Computed values

N12-SX run on aluminium antimonide (AlSb), +2.4% biaxial strain parallel to (110) finished: calculated lowest direct band-gap energy E_dir = 1.887 eV [experiment: unstrained AlSb (F-43m): smallest direct gap = 2.3 eV]
GAM run on Ba3CaTa2O9 (P-3m1) finished: calculated lowest direct band-gap energy E_dir = 3.464 eV
r2SCAN meta-GGA run on ZrHfC2 (R3m) finished: calculated lowest direct band-gap energy E_dir = 0.617 eV
TASK run on hexagonal AgCuGa₂O₄ (P6̄m2, #187) (remark: doubtful: the differences between the cells may be largely numerical noise or rounding) finished: calculated lowest direct band-gap energy E_dir = 1.859 eV
MS2 run on lonsdaleite (carbon) (P6₃/mmc, #194) finished: calculated lowest direct band-gap energy E_dir = 5.980 eV [experiment: C (diamond, Fd-3m): smallest direct gap = 7.3 eV (Γ25'v to Γ15c)]
HSE06 hybrid DFT run on trigonal Hg₂MgTe₆Zn₃ (P3m1, #156), -1.2% strain applied along the [0001] axis finished: calculated lowest direct band-gap energy E_dir = 1.188 eV, strain energy per atom = 1.000 meV/atom, σ (uniaxial, tension positive) = -0.835 GPa
DD-RSH-CAM run on rhombohedral Ga₃InN₄ (R3m, #160) finished: calculated lowest direct band-gap energy E_dir = 1.941 eV [experiment: Ga3InN4 (alloy, P63mc): band gap = 2.55 eV (film, 105 nm, 295 K, optical transmission)]
DD-r²SCANH run on tetragonal Mg₂PbSe₄ (I4̄2m, #121) finished: calculated lowest direct band-gap energy E_dir = 1.920 eV